Sr$_2$Sb$_2$Te [No. 139], (101) slab, 12.5 Å thick layer by r²SCAN+SOC → ionization energy 2.63 eV
copper(II) molybdate-III, (100) slab, 13.9 Å thick layer by rVV10 (remark: not the ground state; doubtful: the gap is so narrow that the bands may be crossed or inverted) → theoretical band gap 0.03 eV
AuK$_5$Cl$_4$ [No. 12] by PBEsol → hole mass (harmonic mean over directions) 2.001 m_e, shear modulus (Hill average) 8.87 GPa, Young's modulus (Hill average) 22.64 GPa, Poisson's ratio (Hill average) 0.276, longitudinal speed of sound in a polycrystal 3.194 km/s
Al$_2$CuPd$_2$Y$_3$Mg [No. 38], (110) slab, 5.7 Å thick layer by HSE06 → theoretical band gap 0.00 eV
AuCuF6 [P21/c], (010) surface, 11.0 Å film by PBEsol → mean distance to the nearest neighbour 1.889 Å, distance between the film's outermost nuclei 10.85 Å, shortest distance between two atoms 1.730 Å
Al$_{16}$Ir$_7$Ti$_6$ [No. 225], mercury substituting for aluminum (13-fold site), 1/16 substitution by MACE-MPA-0 (machine-learned potential) → substitution energy 2.09 eV
CrB-type zirconium monosilicide, lead substituting for silicon, 1/12 substitution by SevenNet-l3i5 (machine-learned potential) → substitution energy 2.28 eV
Zn$_3$Fe$_4$ [No. 139], (001) slab, 10.0 Å thick layer by PBEsol → density of states within about 0.2 eV of the Fermi level 0.824 states/eV per atom, spin polarisation near the Fermi level 26.75 %, largest spin moment on one atom 2.217 μB
Pt$_2$YCa [No. 225], (110) slab, 12.1 Å thick layer by HSE06 (remark: doubtful: it includes the strain energy of another functional's geometry) → surface energy 0.94 J/m2
CuK$_4$RbO$_2$Se [No. 123], barium substituting for rubidium, 1/4 substitution by r2SCAN → lattice constant a 5.289 Å, lattice constant c 8.981 Å, mean distance from the doped site to its 2 nearest neighbours 2.548 Å, change in volume per atom -0.354 %
SrCaMgPBi [No. 36] by r2SCAN → mean electron effective mass 0.34 m_e
AlAg$_4$Sc$_5$ [No. 123], neutral silver monovacancy (14-fold site), 40-site supercell by r2SCAN → density of states within about 0.4 eV of the Fermi level 0.811 states/eV per atom
InZnNiTi [No. 216] by OFR2 → density of states within about 0.2 eV of the Fermi level 0.515 states/eV per atom, mean Fermi velocity 3.937 10⁵ m/s
Sc8RuCu2 [C2/m], (110) surface, 13.4 Å film by optB86b-vdW → work function 3.31 eV
FeCa$_3$N$_3$ [No. 63] by MS1 → net magnetic moment 0.43 μB/atom
MnTiO$_4$ [No. 119], iron substituting for manganese, 1/5 substitution by PBEsol+DMFT → largest lasting moment of a d shell in the paramagnet 3.714 μB, largest instantaneous moment of a d shell 3.849 μB
γ-indium monoselenide, tantalum substituting for selenium (site 2 of 2), 1/14 substitution by r2SCAN → theoretical widest gap near the Fermi level 0.842 eV, theoretical gap between filled and empty levels 0.000 eV; vs experiment: undoped InSe (γ, R3m): band gap 1.25 eV (single crystal, 298 K, PL peak energy, exfoliated multilayer flake about 20 nm thick, photoluminescence)
Cu$_{12}$NbTi$_2$ [No. 87] by PBEsol → volume 12.3 Å³/atom
Pt$_3$MgO$_8$ [No. 166], neutral copper interstitial, 48-site supercell by r²SCAN+D3(BJ) → theoretical gap between filled and empty levels 0.000 eV
HfZrIr2Ni2 [Pm] by PET-OMat-S (machine-learned potential) → volume 15.9 Å³/atom
CdRb$_2$SbH [No. 11], (010) slab, 7.1 Å thick layer by PET-OMat-S (machine-learned potential) → surface energy 0.24 J/m2
L10 AuCu [P4/mmm] by r2SCAN → lattice constant a 2.872 Å, lattice constant c 3.529 Å; vs experiment: a = 2.8, c = 3.67 Å (diffraction)
ZnSe [Fm-3m] by HISS → density of states within about 0.4 eV of the Fermi level 0.148 states/eV per atom, shear modulus (Hill average) 45.94 GPa, Young's modulus (Hill average) 116.6 GPa, elastic constant C11 133.3 GPa, elastic constant C12 59.32 GPa, elastic constant C44 53.09 GPa; vs experiment: ZnSe (F-43m): shear modulus 29.1 GPa, Young's modulus 70 GPa
Au$_5$Sc [No. 189], copper substituting for gold (next to 10 Au and 2 Sc), 1/30 substitution by HSE06 → density of states within about 0.4 eV of the Fermi level 0.413 states/eV per atom
wurtzite cadmium telluride, zinc substituting for cadmium, 1/18 substitution by HSE06 (remark: doubtful: it includes the strain energy of another functional's geometry) → substitution energy 0.04 eV
ordered KI$_{1.5}$Br$_{0.5}$ [No. 12] by HSE06 (remark: doubtful: it includes the strain energy of another functional's geometry) → formation energy -1.13 eV/atom
WSTe [R3m], sheet, 4 layers by r²SCAN+D3(BJ) (remark: doubtful) → electron affinity 3.11 eV
Pd$_3$Pt$_2$Fe$_4$ [No. 12], (100) slab, 8.0 Å thick layer by HSE12s → density of states within about 0.2 eV of the Fermi level 0.297 states/eV per atom, spin polarisation near the Fermi level -17.09 %, largest spin moment on one atom 3.667 μB
ordered W$_{0.5}$Mo$_{0.5}$GeSi [No. 123], (110) slab, 4.6 Å thick layer by r²SCAN+SOC → work function 4.44 eV
Cd$_2$PbSe$_3$ [No. 15] by HSE06 → formation energy -0.60 eV/atom
Zn$_2$Pt$_3$, (0001) thin film, ≈11-Å-thick layer, film plane {111} in the underlying cubic frame, outermost Pt exchanged for Ni by PBEsol → theoretical band gap 0.00 eV
RuCuGa2 [P4/mmm] by SevenNet-l3i5 (machine-learned potential) (remark: doubtful: it relaxed to a cell whose proportions differ from the given one's by over 8%) → shear modulus (Hill average) 17.13 GPa, Young's modulus (Hill average) 48.83 GPa, elastic constant C11 129.4 GPa, elastic constant C12 103.8 GPa, elastic constant C13 98.08 GPa, elastic constant C33 125.9 GPa